monoclinic ScMo2Cr (P2/m, monoclinic)
functional: PBE
B0: 178 GPa

palmierite-type strontium orthovanadate, uniaxial ε_[0001] = +2.4%, ε⊥ = 0
functional: PBEsol
softest optical mode frequency at q = 0 (negative if unstable): -79.94 cm^-1
average high-frequency dielectric constant: 3.872
n∞ (orientational average): 1.968
Δn (ne − no): 0.011

orthorhombic LaMnO3 (lanthanum manganite) (Pnma, orthorhombic), (001) in-plane biaxial strain of +1.6%, no out-of-plane cell relaxation
functional: r2SCAN
total magnetic moment per atom: 0.80 μB/atom

orthorhombic CsSnClI2 (Pmmm, orthorhombic)
functional: LDA
reciprocal of the direction-averaged inverse hole effective mass: 0.384 m₀

hexagonal MnFeP
functional: r2SCAN
formation energy from the elements: -0.55 eV/atom

tetragonal CaMnAsBi (I4/mmm, tetragonal)
functional: PET-OMat-S (machine-learned potential)
formation energy from the elements: -0.44 eV/atom

tetragonal BaCuRuAs2 (I-4m2, tetragonal), uniaxially strained by +2% along [001]
functional: r2SCAN
density of states within about 0.2 eV of the Fermi energy: 0.692 states/eV per atom
energy relative to the unstrained structure: 1.451 meV per atom
applied uniaxial stress (σ > 0 for tension): 1.062 GPa

rhombohedral GaAlAsSb (R3m, rhombohedral)
functional: rev-vdW-DF2
calculated band gap: 0.00 eV

tetragonal NaCuO (I4/mmm, tetragonal), (001) in-plane biaxial strain of +2%, no out-of-plane cell relaxation
functional: PBE
calculated direct gap Eg,dir: 1.401 eV

cubic ScAs (scandium arsenide) (Fm-3m, cubic), at the lattice parameters of ScSb
functional: MACE-MPA-0 (machine-learned potential)
isotropic aggregate VP: 4.013 km s⁻¹
aggregate shear-wave velocity VS: 2.440 km s⁻¹
Debye temperature from elastic constants: 272.4 K

rhombohedral Cd5Mg3S7Se (R3m, rhombohedral)
functional: PET-MAD-S 1.6 (machine-learned potential)
remark: without LO-TO splitting
maximum zone-center phonon frequency (no LO-TO splitting): 395 cm^-1

cubic TiP (titanium phosphide) (Fm-3m, cubic), relaxed from the rocksalt structure
functional: PBEsol
density of states within about 0.4 eV of the Fermi energy: 0.621 states/eV per atom
relative total energy (P63/mmc phase taken as zero): -35.59 meV per atom

tetragonal Fe2CoAl (P4/mmm, tetragonal)
functional: EAM (force field)
remark: doubtful: it relaxed to a cell whose proportions differ from the given one's by over 8%
Hill shear modulus: 55.19 GPa
Young's modulus E in the Hill approximation: 145.0 GPa
C11: 194.7 GPa
C12: 124.3 GPa
C13: 113.5 GPa
C33: 127.6 GPa

HfSnPtSe6 (P3m1), +2% uniaxial strain along [1-100]
functional: SevenNet-0+D3(BJ) (machine-learned potential)
volume per atom: 23.6 A^3/atom

anatase TiO2 (I41/amd), +1.5% biaxial strain in the (001) plane
functional: GFN1-xTB (tight binding)
volume per atom: 10.3 A^3/atom
lab value: unstrained TiO2 (I41/amd): volume = 11.17 Å³/atom (diffraction)

tetragonal Fe3CoNi2 (P4/mmm, tetragonal)
functional: PBE
volume per atom: 11.3 A^3/atom